Calculated properties

Calculations on zinc-blende beryllium oxide with GGA-PBE yield a formation energy of -2.73 eV per atom. When BeO (P63mc) is measured, the formation enthalpy is -145 kcal/mol (298 K). Calculations on Hf3SnO8 (hafnium tin oxide) (Pmm2) (-1% uniaxial strain along [100]) with GGA-PBE yield a lattice constant a of 3.536 Å, a lattice constant b of 7.289 Å, a lattice constant c of 5.318 Å, a density of 9.475 g/cm³, a mean distance to the nearest neighbour of 2.044 Å and a shortest distance from Hf to its first shell of neighbours of 2.032 Å. With GGA-PBEsol, we obtain for O5 S1 Ti1 (Pnma) (-0.8% biaxial strain in the (001) plane) (remark: doubtful) an electron effective mass of 1.03 electron masses. With WC, we obtain for AgCuS (silver copper sulfide) (Cmcm) (+3% biaxial strain in the (001) plane) a calculated smallest direct gap of 0.332 eV. Measurements on unstrained AgCuS (room-temperature orthorhombic (beta), Cmc21) find a band gap of 1.25 eV (powder, 300 K, diffuse reflectance). With rVV10, we obtain for As1 Br1 Mn2 (P3m1) a density of states at the Fermi level of 0.405 states/eV per atom, a mean Fermi velocity of 1.332 10⁵ m/s and a largest spin moment on one atom of 3.514 μB. With PET-OMAD-S+D3(BJ) (machine-learned potential), we obtain for YSc2N3 (P-3m1) a shear modulus (Hill average) of 155.8 GPa, a Young's modulus (Hill average) of 370.3 GPa, an elastic constant C11 of 396.9 GPa, an elastic constant C12 of 97.12 GPa, an elastic constant C13 of 96.40 GPa and an elastic constant C33 of 407.6 GPa. With r²SCAN, we obtain for YScInN3 (yttrium scandium indium nitride) (C2/m) a density of 6.204 g/cm³, a mean distance to the nearest neighbour of 2.289 Å, a lattice constant a of 11.08 Å, a lattice constant b of 3.340 Å, a lattice constant c of 9.323 Å and a β of the conventional cell of 115.5 °. Calculations on Ge2 Si1 Te8 Zr1 (C2/m) with r²SCAN yield a calculated band gap of 0.00 eV. With MACE-MPA-0 (machine-learned potential), we obtain for HfTi3N4 (P4/mmm) a volume of 10.2 Å³ per atom. Calculations on zinc-blende tin telluride with r²SCAN yield an energy relative to the rocksalt structure of 309.1 meV/atom. With LAK, we obtain for VNb2TaO8 (vanadium niobium tantalum oxide) (Cmm2) a density of states within about 0.4 eV of the Fermi level of 0.260 states/eV per atom, a spin polarisation near the Fermi level of 83.83 % and a largest spin moment on one atom of 2.326 μB. With GGA-PBE, we obtain for GeC (Pm) (+1% uniaxial strain along [100]) a volume of 12.9 Å³ per atom. With GFN1-xTB (tight binding), we obtain for Cl3 Cu4 I1 (P-43m) (-2% biaxial strain in the (111) plane) a hole mass (harmonic mean over directions) of 1.851 m_e, an energy relative to the unstrained cell of 4.602 meV/atom and a mean in-plane stress, positive in tension of -1.601 GPa. Calculations on trigonal K3NaCr2O8 with GGA-PBE yield a lattice constant a of 5.950 Å, a lattice constant c of 7.625 Å, a density of 2.644 g/cm³, a mean distance to the nearest neighbour of 1.941 Å, a shortest distance from Cr to its first shell of neighbours of 1.638 Å and a longest distance from Cr to its first shell of neighbours of 1.666 Å. As measured, it has a = 5.857, c = 7.521 Å (diffraction) and a density of 2.767 g/cm³ (hexagonal). With r2SCAN+D3(BJ), we obtain for Al2 In2 N3 Sb1 (P3m1) (-1% biaxial strain in the (0001) plane) a lattice constant a of 3.179 Å, a lattice constant c of 14.71 Å, a density of 5.772 g/cm³, a mean distance to the nearest neighbour of 2.065 Å, a shortest distance from In to its first shell of neighbours of 2.057 Å and a longest distance from In to its first shell of neighbours of 2.234 Å. Calculations on wurtzite ZnO (P63mc) (+1% uniaxial strain along [0001], other dimensions held) with SCAN yield a calculated smallest direct gap of 1.065 eV. As measured, unstrained ZnO (P63mc) has a band gap of 3.3 eV (298 K). Calculations on 8H-silicon carbide (-1.5% uniaxial strain along [0001]) with GGA-PBEsol yield a calculated smallest direct gap of 2.749 eV. As measured, unstrained SiC (3C, F-43m) has a smallest direct gap of 6.0 eV (298 K). Calculations on ZrSnO4 (P-4m2) with HSE06@PBE yield a calculated band gap of 3.12 eV. With GGA-PBE, we obtain for La3Ni13B2 (P6/mmm) a volume of 13.5 Å³ per atom. With PET-OMAD-S (machine-learned potential), we obtain for Cr3Si-type Nb3Rh a volume of 16.7 Å³ per atom. In experiments on it, the volume is 16.73 Å³/atom (diffraction). Calculations on rutile (titanium dioxide) (at 6 GPa) with GW (G0W0@PBE) yield a calculated band gap of 3.15 eV. Experimentally, TiO2 (rutile, P42/mnm) at ambient pressure has a band gap of 3.0 eV (bulk). Calculations on intermetallic AuIn2 (Fm-3m) with DFT-LDA yield an elastic constant C44 of 26.04 GPa. With rigid-ion Morse (force field), we obtain for TiSnO4 (titanium tin oxide) (Pnc2) a volume of 11.1 Å³ per atom. Calculations on Sr2TiSnO6 (Fm-3m) (+0.5% biaxial strain in the (110) plane) with rigid-ion Morse (force field) yield an energy relative to the unstrained cell of 0.640 meV/atom and a mean in-plane stress, positive in tension of 1.597 GPa.